First-principles data

compound	space group	system	functional	remark	result	experimental value
O$_7$SrTi$_3$	No. 11	ε = +2% along [100], all other strain components zero	r²SCANh	-	calculated lowest direct bandgap 4.087 eV	-
ClCrS	No. 156	at 2 GPa	SCAN0	-	magnetization M 1.00 μB per atom	-
SnSi3Te8	C2	-	PBEsol+D3(BJ)	doubtful: it includes the strain energy of another functional's geometry	formation energy per atom 0.09 eV atom⁻¹	-
WRu8	I4/mmm	-	MACE-MPA-0 (machine-learned potential)	-	shear modulus (VRH average) 186.3 GPa; Hill-averaged Young's modulus 470.4 GPa; C$_{11}$ 604.1 GPa; C$_{12}$ 149.6 GPa; C$_{13}$ 239.0 GPa; C$_{33}$ 506.4 GPa	-
ordered AlP$_{0.4}$As$_{0.6}$	No. 119	-	mBJ	-	hole effective mass m$_h$* harmonically averaged over directions 0.391 m₀	-
CrRbSe$_2$	No. 166	up-down-up-down spin configuration	PBEsol	-	largest atomic spin magnetic moment 2.877 μ_B; E − E(FM start) 69.76 meV per Cr atom	-
HfSnMgN	Cmcm	-	PBEsol	-	calculated band gap 0.00 eV	-
C$_4$H$_{10}$S	No. 1	-	rVV10	-	mass density 1.111 g/cm³; mean NN distance 1.134 angstrom; mean distance between the S site and its first-shell neighbors 1.354 angstrom	-
LaN$_2$OTa	No. 69	-	HSE06	-	maximum distance from O to its first-shell neighbors 2.032 angstrom	-
C7H6ClNO2	P-1	at 3 GPa	HSE06+D3	-	cell length a 3.539 angstrom; b 5.376 angstrom; unit-cell parameter c 16.57 angstrom; mass density 1.844 g/cm³; mean NN distance 1.194 angstrom; minimum first-shell distance around H 1.078 angstrom	C7H6ClNO2 (P-1): a = 3.872, b = 5.807, c = 17.372 Å (single crystal, 293 K, single-crystal X-ray diffraction, on the paper's own axes)
Co$_4$IrZr	No. 216	+1.5% [001] uniaxial strain	HSE06	-	magnetization M 1.41 μB per atom	-
FrCrTe2	R-3m	-	PBEsol	-	frequency of the lowest Γ-point optical mode (negative values denote imaginary frequencies) 44.61 1/cm	-
CSe$_2$	No. 62	-	HSE06+D3	-	calculated lowest direct bandgap 3.437 eV	-
Pt$_3$V$_5$	No. 115	-	RPA@r²SCAN	-	formation energy per atom -0.47 eV atom⁻¹	-
CdO$_3$Zr	No. 167	-	HSE06	-	mass density 6.453 g/cm³; mean NN distance 2.117 angstrom; cell length a 5.594 angstrom; unit-cell parameter c 14.34 angstrom; avg. NN distance at the Cd site (3 neighbors) 2.186 angstrom	-
ordered InAs$_{0.5}$P$_{0.5}$	No. 123	+2.25% [001]/[110] shear strain	r2SCAN	-	density of states within about 0.2 eV of the Fermi energy 0.546 states/eV per atom; average v$_F$ 6.343 10⁵ m/s	-
C$_5$Mo$_3$VW	No. 38	-	vdW-DF-cx	-	density of states within about 0.2 eV of the Fermi energy 0.394 states/eV per atom	-
ordered H$_3$In$_{0.5}$Ga$_{0.5}$NF$_3$	No. 8	+2% (001) biaxial strain	r2SCAN	-	maximum distance from H to its first-shell neighbors 1.028 angstrom; strain perpendicular to the (001) plane -1.692 %	-
Nb$_2$Ni	No. 69	Fmm2-ordered	PBEsol	-	calculated band gap 0.00 eV	-
MnFe5Ga4	P4/mmm	+3.38% shear strain between [100] and [001]	PBEsol+DMFT	-	largest long-lived d-shell local moment in the paramagnetic state 2.207 μ_B; maximum short-time (τ = 0) d-shell moment 2.760 μ_B	-
villiaumite (FNa)	-	-1.6% (001) biaxial strain	PBEsol	-	static relative permittivity 4.9	unstrained FNa (Fm-3m): static permittivity 5.05 (tabulated)
CoCu$_4$Nb	No. 216	-	r2SCAN	doubtful: a missing or small moment may come from starting with too little spin, or none	bulk elastic modulus 196 GPa	-
Ba$_2$IrO$_6$Zn	No. 225	-	HSE06	-	magnetization M 0.30 μB per atom	-
CoMoTi$_3$V$_3$	No. 42	-	SG4	doubtful: it includes the strain energy of another functional's geometry	E − E(R-3 ordering) 7.000 meV per atom	-
Ag$_2$Au$_6$Mn	No. 12	(100) in-plane biaxial strain of +2.4%, no out-of-plane cell relaxation	LDA	-	magnetization M 0.48 μB per atom	-
Cr$_3$Mn	No. 63	-	PET-OMat-S (machine-learned potential)	-	shear modulus (VRH average) 108.7 GPa; Hill-averaged Young's modulus 272.9 GPa; Poisson's ratio (Voigt–Reuss–Hill average) 0.255; polycrystalline longitudinal elastic wave velocity v$_l$ 6.564 km/s; aggregate shear-wave velocity V$_S$ 3.763 km/s; elastic Debye temperature θ$_D$ 552.9 K	-
N$_2$Na$_2$Ti	No. 164	constrained to the Cu$_2$TiN$_2$ lattice	HSE06	doubtful: the result may have an error that comes from the set-up or the analysis	bulk elastic modulus 129 GPa	-
Al$_4$Hf$_2$Zr	No. 139	-	PBEsol	-	volume 18.7 Å³ per atom	-
Co$_4$IrTa	No. 216	-	r2SCAN	doubtful	bulk elastic modulus 250 GPa	-
C10H4Cl2N2S	P-1	at 6 GPa	rVV10	doubtful	hole effective mass m$_h$* harmonically averaged over directions 0.910 m₀	-
In2B3NSb4	R3m	-	MACE-MPA-0 (machine-learned potential)	-	frequency of the lowest Γ-point optical mode (negative values denote imaginary frequencies) -263.5 1/cm	-
CsCuF$_6$	No. 148	-	PET-MAD-S 1.6 (machine-learned potential)	-	C$_{44}$ 1.19 GPa; Poisson's ratio (Voigt–Reuss–Hill average) 0.341; polycrystalline longitudinal elastic wave velocity v$_l$ 2.104 km/s; aggregate shear-wave velocity V$_S$ 1.033 km/s; elastic Debye temperature θ$_D$ 135.0 K	-